r2SCAN+rVV10 run on monoclinic V2IrO7 (space group No. 11) finished: volume = 11 Å³ per atom
spin-polarised G0W0@HSE06 run on triclinic Nb2Li7O9 (space group No. 2), start: HSE06 finished: margin from the conduction edge up to the lowest empty d level by G0W0 from HSE06 = 2.54 eV
r²SCAN run on MnPo (space group P4/nmm) finished: volume = 33 Å³ per atom
r2SCAN+rVV10 run on hexagonal Ta2AgYTe6 (space group No. 193) (remark: the magnetic order is undecided) finished: net moment = 0.0 μB per atom
HSE run on monoclinic NbOF (space group No. 10) finished: calculated band gap = 0.0 eV
the RPA on the volume (on r2SCAN's orbitals) run on LiAlSiO4·H2O (space group Pna21) finished: volume by the RPA = 10.62 Å³ per atom [measured: volume 10.55 Å³/atom (diffraction)]
r²SCAN run on trigonal In3Y2N5 (space group No. 156) finished: net moment = 0.0 μB per atom
r²SCAN run on tetragonal BiMn2BaAs (space group No. 107) finished: density = 6.66 g/cm³, energy above competing phases = 20 meV/atom, cohesive energy = 3.48 eV/atom
r²SCAN run on monoclinic HfCuO3 (space group No. 9) finished: volume = 11 Å³ per atom
HSE06+D3 run on monoclinic CrMgC2O6 (space group No. 12) finished: net moment = 0.0 μB per atom
r2SCAN+U run on rhombohedral FeMn2SbO6 (space group No. 146) finished: energy of formation = -1.9 eV per atom
r²SCAN run on tetragonal Al5Be20Co4V (space group No. 82) finished: energy of formation = -0.3 eV per atom
r²SCAN run on rhombohedral Ag4Ba2O3 (space group No. 166) finished: density = 6.55 g/cm³, energy above competing phases = 228 meV/atom, cohesive energy = 3.81 eV/atom, states at Fermi level = 0.58 per eV per atom
r²SCAN run on clinopyroxene-type VLiO3 finished: calculated band gap = 3.4 eV [measured: band gap 3.1 eV (powder, 295 K, diffuse reflectance)]
r²SCAN run on Ni2P (space group P-62m) finished: net moment = 0.0 μB per atom
r²SCAN run on monoclinic Hf31CrN16 (space group No. 6) finished: density = 13.23 g/cm³, energy above competing phases = 43 meV/atom, cohesive energy = 7.09 eV/atom, states at Fermi level = 0.37 per eV per atom
HSE run on BaSrYNbO6 (space group F-43m) finished: calculated least direct gap = 4.51 eV, calculated band gap with spin-orbit coupling = 4.48 eV
r2SCAN+U run on orthorhombic CoZn2F6 (space group No. 60) finished: calculated band gap = 3.4 eV
r²SCAN run on Zr9C (space group Cmmm) finished: density = 6.44 g/cm³, energy above competing phases = 46 meV/atom, cohesive energy = 6.06 eV/atom, states at Fermi level = 0.63 per eV per atom
r²SCAN run on Ca2RhGeO6 (space group P21/c) finished: net moment = 0.0 μB per atom
HSE run on B6Sb (space group R-3m) finished: calculated band gap = 2.9 eV
r²SCAN run on Hf3In2Ga (space group I4mm) (remark: the magnetic order is undecided) finished: largest atomic moment = 0.08 μB, magnetisation = 0.02 T, size of the spin polarisation at Fermi level = 4 %, lead of parallel spins over the best other order = 1 meV per magnetic atom
r²SCAN run on Ti2Ni9Si (space group R-3m), (10-11) surface, no spin finished: work function = 4.8 eV
r2SCAN+rVV10 run on Ti2CO2 (space group Cm) finished: volume = 11 Å³ per atom